Computed values

formula; symmetry; case; functional; volume [Å³ per atom]; lab value
cubic Mn₃InN; Pm3̄m; -; PBEsol; 11.3; -
tetragonal Ni₄AgZn₅; P4/mmm; -; PET-OMat-S (machine-learned potential); 12.8; -
Li2TiMoO6; R3; -; AM05; 10.6; -
trigonal Ge₂BiGaTe₅; P3m1; -; LDA; 27.2; -
Zn2SSe; P3m1; -; PET-OMAD-S (machine-learned potential); 20.8; -
rhombohedral CsGa₇; R3̄m; -1% uniaxial deformation along [0001]; r²SCAN; 22.8; unstrained CsGa7 (R-3m): volume = 22.97 Å³/atom (diffraction)
tetragonal TiSiO₄; I4₁md; at 3 GPa; PET-OMat-S (machine-learned potential); 9.2; -
Mn; Im-3m; at 9 GPa; PBE; 10.6; Mn (I-43m) at ambient pressure: volume = 12.21 Å³/atom (298 K, diffraction)
orthorhombic ReMoO₆; Cmmm; -; PBE; 15.0; -
orthorhombic AgAsS; Pnma; -; PBE; 24.2; -
orthorhombic WRu₃O₈; Cmmm; -; MACE-MPA-0 (machine-learned potential); 11.2; -
hexagonal BaCu; P6₃/mmc; ε_biax = +3.6% in the (112̄0) plane; PBE; 38.5; -
orthorhombic Ta₂WCN₂; Amm2; +3% uniaxial deformation along [010]; PBE; 11.7; -
Bi-IV; Cmce; ε_biax = -1.5% in the (100) plane; PBEsol; 30.4; unstrained Bi (R-3m): volume = 35.38 Å³/atom (diffraction)
wurtzite CdS; -; ε_biax = +1.2% in the (0001) plane; Stillinger-Weber (force field); 25.3; unstrained CdS (P63mc): volume = 25.12 Å³/atom (diffraction)
hexagonal Nb₄VC₂N₃; P6̄m2; -; PET-OMat-S (machine-learned potential); 10.9; -
Sc2PtPdBi2; R3m; -; SevenNet-0 (machine-learned potential); 23.2; -
monoclinic Ti₃NiSi₄; Pm; at 7.5 GPa; PET-OMat-S (machine-learned potential); 13.4; -
trigonal ZrSi₃O₈; P3; +0.8% uniaxial deformation along [0001]; r²SCAN; 18.5; -
trigonal Ga₂NP; P3m1; -; PBE; 16.1; -
NaLaS2; I41/amd; -; PBEsol; 24.8; -
NaO4I; F-43m; -; PBE+D3; 21.8; NaO4I (I41/a): volume = 14.18 Å³/atom (diffraction)
hexagonal NbMoAl₆; P6̄m2; at 2.5 GPa; PBEsol; 15.0; -
monoclinic AgInCuSn; Pm; ε_biax = +1.2% in the (001) plane; LDA; 19.0; -